Compound  Space group  System  lab value  Theory  Remark  Total magnetic moment per atom [μB per atom]
K3Co2Nb3O12  P-62m  -  -  r2SCAN meta-GGA  -  0.00
HfV6In6  Cmmm  -  -  GGA-PBE  -  0.00
Lu4Fe3B6  C2/m  -  -  GGA-PBE  -  0.00
Co4InBi  P-6m2  -  -  r2SCAN meta-GGA  -  0.95
NaNiO2  P21/c  +3% biaxial strain in the (001) plane, other dimensions held  -  GGA-PBEsol  -  0.25
PtNi2  P2_1/m  ferromagnetically ordered  -  r2SCAN meta-GGA  -  0.66
bcc Fe  -  -  saturation moment per atom = 2.2 μB (bcc)  GGA-PBE  -  2.17
Li4Ti5Fe3O16  Cm  -  -  r2SCAN meta-GGA  -  0.15
TiNbCu3  I4mm  +1.5% biaxial strain in the (001) plane, other dimensions held  -  GGA-PBEsol  -  0.04
Fe2Pt2Co3  I4/mmm  +1.5% (100) biaxial strain  -  GGA-PBE  -  1.63
RuIr2VO8  Cmm2  at the lattice parameters of RuIr2NbO8  -  GGA-PBE  -  0.06
BaGdCuSe3  Cmcm  -  -  PBE+U  -  1.17
MnPdNi2  R3m  -  -  DFT-LDA  not the ground state  0.21
TiAl2NbCo8  P3m1  -  -  GGA-PBEsol  doubtful  0.38
Fe2Co3Pt3  P-4m2  +2.4% uniaxial strain along [001]  -  GGA-PBEsol  -  1.51
Sr2SnRuO6  I4/m  -  -  DFT-LDA  -  0.20
BaSrNi4  Pnma  -  -  GGA-PBE  -  0.00
L10 PdFe  P4/mmm  spins ferromagnetic  PdFe (alloy, Fm-3m): saturation moment per atom = 1.685 μB (magnetic induction)  SCAN  -  1.72
CoPtAl2  P4/mmm  at the lattice parameters of CoNiAl2  -  GGA-PBEsol  -  0.18
FeCoNi  Amm2  -  Fe0.333Co0.333Ni0.333 (alloy, Fm-3m): saturation moment per atom = 1.702 μB (5 K, SQUID magnetometry)  GGA-PBEsol  -  1.56
BiRuAl2O6  R3  -  -  HSE06 hybrid DFT  -  0.10
FePt2Ni5  P4/mmm  +1.5% biaxial strain in the (001) plane  -  DFT-LDA  -  0.82
Mn2PBr  Cm  -  -  HSEsol  -  0.00
BaTi2HfO6  R32  -  -  GGA-PBE  -  0.17